Computed values

Crystal	Space group	System	Theory	Result	experimental value
strontium titanium oxide Sr4Ti3O10	I4/mmm	-0.8% equibiaxial strain in (110)	DFT-r2SCAN	cell parameter a 3.899 angstrom; c-axis length 27.92 angstrom; ρ 5.118 g/cm³; average nearest-neighbor distance ⟨d_NN⟩ 2.097 angstrom; smallest first-neighbour distance of oxygen 1.937 angstrom; first-shell O bond distance (max.) 1.975 angstrom	unstrained Sr4Ti3O10 (Ruddlesden-Popper, I4/mmm): a = 3.9, c = 28.1 Å
lanthanum copper oxide LaCuO2	P63/mmc	-	PBEsol+U	atomic volume 18 A^3/atom	LaCuO2 (R-3m): volume = 18.10 Å³/atom (diffraction)
Pd4AuSn	C2	-	MS-B86bl	near-Fermi-level density of states (DOS, window half-width ≈ 0.4 eV) 0.544 states/eV per atom	-
PdAs2	C2/c	-	DFT-PBEsol	atomic volume 19 A^3/atom	PdAs2 (Pa-3): volume = 17.87 Å³/atom (diffraction)